First-principles data

Formula  Space group  Case  Method  Mean atomic volume [Å^3/atom]  measured
scheelite ZrGeO$_{4}$  -  -  r²SCAN  10.5  volume 10.41 Å³/atom (diffraction)
hauerite (MnS$_{2}$)  -  -  r²SCAN+rVV10  18.2  volume 18.76 Å³/atom (diffraction)
LaMg$_{2}$H$_{7}$  P4$_{1}$2$_{1}$2  -  r²SCAN  9.6  -
Hg$_{2}$PoS  R3m  -  r²SCAN+rVV10  31.4  -
Cr2Cu5Ga3  P21/m  -  r²SCAN  13.0  -
Al$_{6}$B  R$\bar{3}$m  -  r²SCAN  14.6  -
Ba$_{2}$Fe$_{2}$Zn$_{2}$GeAs$_{3}$  Pm  -  r²SCAN  22.3  -
Y2CoTi2N5  C2/m  -  r²SCAN  11.1  -
MnAlZr$_{2}$O$_{5}$N  P31m  -  r²SCAN+U  11.8  -
RuSnSi$_{2}$As$_{5}$  P$\bar{1}$  -  r²SCAN+rVV10  21.5  -
CoRhGe  Pnma  -  GGA-PBEsol  12.5  -
AgGaSiO$_{5}$  P1  -  r²SCAN  14.5  -
BaZnTi2N4  Pc  -  r²SCAN  13.8  -
CuGaGeP$_{3}$  P$\bar{1}$  -  r²SCAN+rVV10  18.8  -
YSi$_{2}$N$_{3}$  Ima2  -  r²SCAN  12.7  -
Gd$_{3}$In$_{5}$O$_{12}$  Ia$\bar{3}$d  -  r²SCAN  14.0  -
Ag$_{2}$Te  Pnma  spin polarisation off  r²SCAN+rVV10  22.6  Ag2Te (P21/c): volume 22.58 Å³/atom (295 K, diffraction)
MgGa$_{2}$TiO$_{6}$  P2/c  -  r²SCAN+rVV10  10.4  -
Mn$_{2}$TiTe$_{4}$  Cmmm  -  r²SCAN  27.1  -
NbWS$_{5}$  P1  -  r²SCAN+rVV10  19.5  -
Sc2Fe9Ga4Si2  R-3m  -  r²SCAN  13.4  -
SrGa$_{2}$GeN$_{4}$  I$\bar{4}$2m  -  r²SCAN  12.8  -
Sc$_{2}$ZrCoPd$_{8}$  P4/mmm  -  r²SCAN  15.6  -
Th2SbON  I-4m2  -  r²SCAN+rVV10  20.9  -
Ca$_{3}$C$_{3}$Te  Cmcm  -  r²SCAN+rVV10  22.5  -
Nb4ReZnSi9  C2  -  r²SCAN  14.3  -
Sr8Ni4O15  C2/m  -  r²SCAN  13.1  -
Sr5P2O2  Ima2  -  r²SCAN  26.0  -
W3Ni  P4/mmm  -  r²SCAN  14.6  -
ZnScN  Pbcm  -  r²SCAN  12.3  -
Ti2AuGa  I4/mmm  no spin  r²SCAN  16.1  -
Ga$_{5}$C$_{4}$  P6$_{3}$/mmc  -  r²SCAN  12.4  -